First-principles data

We ran GFN1-xTB (tight binding) on Sn3Ge8C (space group Pm) and found that its Debye temperature Θ<sub>D</sub> from the average sound velocity is 221.8 K.
When Sr<sub>2</sub>TiRuO<sub>6</sub> (space group P4/mmm) (+1.2% biaxial strain in the (100) plane) is calculated with PBEsol, the magnetization M is 0.04 μ_B/atom.
We ran PBE+D3(BJ) on SbVSe<sub>4</sub> (space group P-6m2) and found that its a is 3.468 Å, its cell length c is 12.83 Å, its mass density is 6.073 g/cm³, its mean distance to the closest neighbouring atom is 2.652 Å, its distance from vanadium to the closest atom in its first coordination shell is 2.533 Å and its longest center-to-vertex distance in the V coordination polyhedron is 2.533 Å.
When Ge<sub>3</sub>N<sub>4</sub> (space group I-43d) is calculated with PBE (remark: doubtful), the harmonic average of the effective mass of holes over crystal directions is 1.574 m_0.
When Pt<sub>2</sub>PdNiGe<sub>4</sub> (space group Pm) (at 1.5 GPa) is calculated with WC, the D(E) averaged from about 0.2 eV below to about 0.2 eV above E<sub>F</sub> is 0.297 states/eV per atom.
When a freestanding sheet of Zn<sub>2</sub>In<sub>2</sub>S<sub>5</sub> is calculated with PBE, the a is 3.904 Å, the mean distance to the closest neighbouring atom is 2.413 Å, the vertical distance between the top and bottom atoms is 12.72 Å, the distance from indium to the closest atom in its first coordination shell is 2.489 Å and the longest center-to-vertex distance in the In coordination polyhedron is 2.728 Å.
When CrFe<sub>3</sub>O<sub>6</sub> (space group R3) is calculated with rigid-ion Morse (force field), the lowest q = 0 optical phonon frequency ν<sub>opt</sub> (minus sign if imaginary) is 218.0 cm-1.
We ran r2SCAN on YInV<sub>2</sub>O<sub>8</sub> (space group I-4) (remark: doubtful: it includes the strain energy of another functional's geometry) and found that its formation energy is -2.76 eV atom⁻¹.
We ran SevenNet-0 (machine-learned potential) on Li<sub>3</sub>SbO<sub>4</sub> (space group I4/mmm) and found that its lowest q = 0 optical phonon frequency ν<sub>opt</sub> (minus sign if imaginary) is -132.1 cm-1.
When Ba<sub>2</sub>ZrTiO<sub>6</sub> (space group P4/mmm) is calculated with AM05, the formation energy is -3.30 eV atom⁻¹.
When Pt2S3Se (space group P3m1) (at 1 GPa) is calculated with optB88-vdW, the calculated minimum direct energy gap is 0.775 eV.
We ran HSE06 on tetragonal FeTe (space group P4/nmm) and found that its magnetization M is 1.59 μ_B/atom.
We ran LDA (VWN) on GeSnO<sub>4</sub> (space group Cmmm) (+3% uniaxial strain along [010]) and found that its calculated minimum direct energy gap is 0.750 eV.
When W<sub>3</sub>MoO<sub>12</sub> (space group I4mm) is calculated with r2SCAN, the calculated minimum direct energy gap is 0.690 eV.
When Ag<sub>2</sub>Se (space group Fm-3m) (-1.2% biaxial strain in the (001) plane) is calculated with PET-OMAD-S (machine-learned potential), the volume per atom is 20.7 Å3/atom. Measurements on unstrained Ag2Se (P212121) find a volume of 19.80 Å³/atom (diffraction).
We ran PBE on KTaS<sub>3</sub> (space group R3c) and found that its volume per atom is 23.5 Å3/atom.